SnGeSi2O8 (Cmm2, orthorhombic), neutral tin-on-silicon antisite (Sn(Si)) (site 2 of 2), periodic cell with 24 atoms by revPBE => theoretical widest gap near the Fermi level 2.380 eV, theoretical gap between filled and empty levels 2.380 eV
GeS2 (germanium(IV) sulfide), two-dimensional (2D) nanosheet by LDA => ionization potential 5.36 eV
AgCuAu2Sn2 (Immm, orthorhombic) by PBE => lattice constant a 4.027 Å, lattice constant b 4.282 Å, lattice constant c 13.78 Å, density 11.22 g/cm³, mean distance to the nearest neighbour 2.772 Å, shortest distance between two atoms 2.743 Å
FeCo4Pd (Cm, monoclinic) by EAM (force field) => volume 11.9 Å³ per atom
Sc2OSSe (P63mc), (11-20) surface, 3.6 Å film by SevenNet-0 (machine-learned potential) => surface energy 0.56 J/m²
BaPbO3 (Imma) by AM05 => volume 15.9 Å³ per atom [measured: volume = 15.44 Å³/atom (diffraction)]
Ga2LuScO6 (Cm, monoclinic) by WC (remark: doubtful: it includes the strain energy of another functional's geometry) => energy of mixing from GaLuO3 and GaScO3 in the Cm structure -12.74 meV/atom
Au (gold) (Fm-3m, cubic) by MACE-MPA-0 (machine-learned potential) => shear modulus (Hill average) 19.48 GPa, Young's modulus (Hill average) 55.76 GPa, elastic constant C11 151.0 GPa, elastic constant C12 127.3 GPa, elastic constant C44 27.17 GPa, highest zone-centre vibration of the computed cell 129.2 cm⁻¹ [measured: shear modulus = 27.8 GPa (298 K), Young's modulus = 77 GPa (293 K), C11 = 192.44 GPa (single crystal, 296.5 K), C12 = 162.98 GPa (single crystal, 296.5 K), C44 = 41.5 GPa (fcc, single crystal, 298 K)]
SnSi4C5 (Cm, monoclinic), phosphorus substituting for carbon (P(C)) (site 3 of 5), substituted fraction x = 1/15 by PBEsol => substitution energy 1.89 eV
TiSi2-type RuAl2, rhenium substituting for ruthenium (Re(Ru)), substituted fraction x = 1/8 by PBE => lattice constant a 4.725 Å, lattice constant b 8.068 Å, lattice constant c 8.892 Å, mean distance from the doped site to its 10 nearest neighbours 2.662 Å, change in volume per atom 0.570 %
BiSb5Ni6 (R32, rhombohedral) by PBE => volume 18.2 Å³ per atom
MoSSe, neutral Mo-on-Se antisite in a sheet, 36-atom cell, from the pure elements by PBEsol => defect formation energy 5.12 eV
Ge (P-3m1), Al substituting for Ge, 1 in 36 by PET-OMAD-S (machine-learned potential) => substitution energy 0.17 eV
HfTiSi2 (Pmn21, orthorhombic), (100) surface, film thickness 7.4 Å by PBE => surface energy 1.92 J/m²
IrPd2NiGe2 (P4/nmm) by PET-OMat-S (machine-learned potential) => energy of formation -0.33 eV per atom
AlN (aluminium nitride) (P-6m2, hexagonal), two-dimensional (2D) nanosheet, 4-layer by PBE => theoretical band gap 2.30 eV [measured: bulk AlN (phase not stated): band gap = 6.2 eV (298 K, second group's measurement, ±0.1 eV, optical absorption)]
Mg5CdSeTe5 (Cm, monoclinic) by HSE06@PBE => theoretical band gap 2.75 eV
Ga2AlN3 (P3m1, trigonal), tin substituting for aluminum (Sn(Al)) (site 2 of 2), x_Sn = 25% by PBE => theoretical widest gap near the Fermi level 0.604 eV, theoretical gap between filled and empty levels 0.000 eV [measured: Ga2AlN3 (alloy, P63mc): band gap = 4.09 eV (film, photoluminescence peak)]
CuAu-ordered Ga2AsP (P-4m2) by GFN1-xTB (tight binding) => volume 23.2 Å³ per atom
CsRbAg4I6 (Amm2, orthorhombic) by PET-OMAD-S (machine-learned potential) => volume 38.1 Å³ per atom
ZnSnN2 (zinc tin nitride) (P-6m2, hexagonal), (11-20) surface, film thickness 7.3 Å by PBE => density of states within about 0.2 eV of the Fermi level 0.246 states/eV per atom
Na2Cu2TeO6 (C2/m, monoclinic) by PBEsol => lattice constant a 5.800 Å, lattice constant b 8.648 Å, lattice constant c 5.986 Å [measured: a = 5.706, b = 8.675, c = 5.938 Å (single crystal, single-crystal X-ray diffraction, on the paper's own axes)]
Cr3S4-type tricobalt tetraselenide, (001) surface, film thickness 5.3 Å by LDA => work function 5.02 eV
Ir3Ge7-type trimolybdenum heptaantimonide by WC => density of states within about 0.4 eV of the Fermi level 0.840 states/eV per atom